First-principles data

Crystal & Symmetry & Case & Functional & Remark & Result & measured \\
\hline
alpha-TiNBr & Pmmn & - & hybrid DFT (HSE06) & - & theoretical energy band gap 1.60 eV & - \\
W$_{2}$MoS$_{4}$Se$_{2}$ & - & Fe$_\text{W}$ defect (next to 6 S) in a sheet, 25% Fe & DFT (PBEsol) & - & WF 4.70 eV & - \\
Ga$_{2}$AlP$_{2}$As & Imm2, #44 & (010) surface, 7.8 Å film & RPBE & - & ionization potential 5.25 eV & - \\
t-HfO$_{2}$ & - & (100) surface, 3.6 Å film & DFT (PBE) & - & theoretical energy band gap 3.84 eV & bulk HfO2 (phase not stated): band gap 6.0 eV \\
ordered Hf$_{0.5}$Ti$_{0.5}$Sb$_{0.5}$P$_{0.5}$ & P6$_{3}$mc, #186 & Cl$_\text{P}$ defect, 1 in 8 & MACE-MPA-0 (machine-learned potential) & - & energy of substitution 2.01 eV & - \\
ε-GaTe & - & 2D sheet, 1 layer & r²SCAN+D3(BJ) & - & cleavage energy 0.25 J/m² & - \\
Ba$_{2}$ZrPbO$_{6}$ & I4/m, #87 & - & DFT (PBEsol) & - & total (electronic + ionic) dielectric constant 31.2 & - \\
WSeTe & - & P$_\text{Se}$ defect in a sheet, 1 in 12 & DFT (r2SCAN) & - & theoretical widest band gap in the vicinity of the Fermi level 0.835 eV; theoretical energy gap between occupied and unoccupied states 0.388 eV & - \\
NiH & Fm-3m & - & BLYP & - & average v$_{F}$ 3.860 10⁵ m/s & - \\
In$_{2}$Si$_{2}$O$_{7}$ & C2/m, #12 & - & HSE06@PBE & - & theoretical energy band gap 4.70 eV & - \\
In$_{2}$AlP$_{2}$As & P3m1, #156 & (11-20) surface, 8.2 Å film & DFT (PBEsol) & - & CBM depth below vacuum 4.08 eV & - \\
Zr$_{3}$Sn & Fm-3m, #225 & - & DFT (LDA) & - & mean density of states in a window of roughly ±0.4 eV centred on E$_{F}$ 1.178 states/eV per atom & - \\
ordered HfS$_{0.5}$Se$_{1.5}$ & Pm, #6 & 2D sheet, 2 layers & DFT (LDA) & - & theoretical energy band gap 0.47 eV & bulk HfS0.5Se1.5 (alloy, P-3m1): band gap 1.35 eV (300 K, optical absorption edge) \\
MoTe$_{2}$ & P2$_{1}$/m, #11 & 2D sheet, 1 layer & PBE+D3(BJ) & - & WF 4.42 eV & MoTe2 (1T' (monoclinic), P21/m): work function 4.5 eV (film, UPS) \\
ordered Sn$_{0.5}$Si$_{0.5}$O$_{2}$ & P-42$_{1}$m, #113 & (100) surface, 4.5 Å film & PBE0@PBE & - & theoretical direct gap E$_{g}$,dir 5.298 eV & - \\
defect chalcopyrite CdIn$_{2}$Se$_{4}$ & - & - & DFT (PBE) & - & enthalpy of formation -0.58 eV/atom & - \\
ordered SrZr$_{0.5}$Ti$_{0.5}$O$_{3}$ & Fm-3m, #225 & - & DFT (r2SCAN) & - & enthalpy of formation -3.50 eV/atom & - \\
MoGeSi & I4mm, #107 & (110) surface, 9.2 Å film & DFT (PBEsol) & - & mean density of states in a window of roughly ±0.2 eV centred on E$_{F}$ 0.545 states/eV per atom & - \\
AlN & - & 2D sheet & DFT (PBE) & - & CBM depth below vacuum 2.43 eV & - \\
polar orthorhombic ZrO$_{2}$ & - & neutral V$_\text{O}$ defect (3-fold site), 24-atom cell, O-rich & DFT (LDA) & doubtful: it includes the strain energy of another functional's geometry & defect formation energy 6.73 eV & - \\
ordered In$_{0.25}$Al$_{0.75}$ & P6$_{3}$/mmc, #194 & (0001) surface, 12.8 Å film & DFT (r2SCAN) & - & mean density of states in a window of roughly ±0.2 eV centred on E$_{F}$ 0.410 states/eV per atom & - \\
Sn2S3Te & Ima2 & - & DFT (PBE) & - & cell parameter a 7.895 Å; lattice parameter b 10.77 Å; unit-cell parameter c 7.551 Å & - \\
D022 NbAl$_{3}$ & - & Mn$_\text{Nb}$ defect, 20% Mn & DFT (PBEsol) & - & cell parameter a 3.814 Å; unit-cell parameter c 8.449 Å; doped-site bond distance d$_{avg}$, averaged over the 12 nearest neighbours 2.759 Å; relative change in mean atomic volume -1.870 % & - \\
CSi$_{5}$ & P3m1, #156 & - & DFT (r2SCAN) & doubtful & mean density of states in a window of roughly ±0.4 eV centred on E$_{F}$ 0.079 states/eV per atom & - \\
Na$_{5}$H$_{7}$Se$_{4}$O$_{18}$ & P-1, #2 & S$_\text{O}$ defect (site 9 of 9), 1 in 18 & DFT (r2SCAN) & - & cell parameter a 6.037 Å; lattice parameter b 7.322 Å; unit-cell parameter c 10.13 Å; doped-site bond distance d$_{avg}$, averaged over the 2 nearest neighbours 1.344 Å; relative change in mean atomic volume 6.183 % & - \\
TiTaSi$_{4}$ & F222, #22 & (110) surface, 8.3 Å film & r²SCAN+rVV10 & - & WF 4.27 eV & - \\
chalcopyrite AgGaSe$_{2}$ & I-42d, #122 & (110) surface, 8.4 Å film & DFT (PBEsol) & - & average nearest-neighbor distance ⟨d$_{NN}$⟩ 2.432 Å; film thickness measured between the outermost atomic centers 7.378 Å; min. internuclear distance 2.325 Å & - \\
In$_{2}$PBi & R3m, #160 & (11-20) surface, 8.8 Å film & PET-MAD-S 1.6 (machine-learned potential) & - & surface energy σ 0.36 J/m² & - \\
RuCuAg & I4mm, #107 & - & PET-OMAD-S (machine-learned potential) & - & enthalpy of formation 0.38 eV/atom & - \\
CdCuGe & Ima2, #46 & (010) surface, 9.5 Å film & DFT (PBEsol) & - & mean density of states in a window of roughly ±0.2 eV centred on E$_{F}$ 0.395 states/eV per atom & - \\
trigonal Se & P3121 & - & DFT (PBE) & - & cell parameter a 4.521 Å; unit-cell parameter c 5.047 Å & a = 4.36, c = 4.95 Å (298 K, crystalline) \\
BaSrTiSnO6 & Pmmm & - & DFT (PBE) & - & theoretical energy band gap 2.58 eV & - \\